Calculated properties

## ordered LaBiO2I1.5Br0.5 [I4mm, No. 107]
evGW0@PBEsol results
calculated smallest valence-to-conduction band gap at the same k-point: 3.377 eV

## Cd6S5Te [R3], +1% uniaxial strain along [1-100]
evGW0@r2SCAN results
calculated smallest valence-to-conduction band gap at the same k-point: 1.992 eV

## 9R-BaSiO3, -0.75% biaxial strain in the (0001) plane
HSE06 results
calculated smallest valence-to-conduction band gap at the same k-point: 5.878 eV
harmonic average of the effective mass of holes over crystal directions: 1.923 m₀
energy difference ΔE with respect to the unstrained lattice: 1.751 meV per atom
average in-plane normal stress (+ tensile, − compressive): -2.818 GPa

## ordered Al0.5Ga0.5N [P3m1, No. 156], +2.4% uniaxial strain along [11-20]
WC results
calculated smallest valence-to-conduction band gap at the same k-point: 2.381 eV

## ZrO2 [Pnma, No. 62], at 3 GPa
HSE06@PBE results
calculated smallest valence-to-conduction band gap at the same k-point: 6.229 eV
observed: ZrO2 (monoclinic, P21/c) at ambient pressure: smallest direct gap = 5.3 eV (electron energy loss spectroscopy)

## ZnInPTe [R3m, No. 160]
CAM-B3LYP results
calculated smallest valence-to-conduction band gap at the same k-point: 3.789 eV

## C14H12N2S4 [P-1, No. 2], at 4 GPa
rVV10 results
remark: doubtful
calculated smallest valence-to-conduction band gap at the same k-point: 0.742 eV

## Sr2ZnPBi [Cmc21, No. 36], at 8 GPa
SOGGA11 results
remark: doubtful: the gap is so narrow that the bands may be crossed or inverted
calculated smallest valence-to-conduction band gap at the same k-point: 0.085 eV

## Ga4In3N7 [R3m, No. 160]
LDA results
calculated smallest valence-to-conduction band gap at the same k-point: 0.385 eV

## YLuSi2O7 [C2]
HSE06 results
calculated smallest valence-to-conduction band gap at the same k-point: 6.567 eV

## HfZr3S8 [C2/m], +3.6% shear strain between [010] and [100]
HSE06@PBE results
calculated smallest valence-to-conduction band gap at the same k-point: 1.946 eV

## M-type LuTaO4 [C2/c], +1% biaxial strain in the (001) plane
HSE06 results
calculated smallest valence-to-conduction band gap at the same k-point: 5.901 eV
harmonic average of the effective mass of holes over crystal directions: 1.755 m₀
energy difference ΔE with respect to the unstrained lattice: 1.828 meV per atom
average in-plane normal stress (+ tensile, − compressive): 2.533 GPa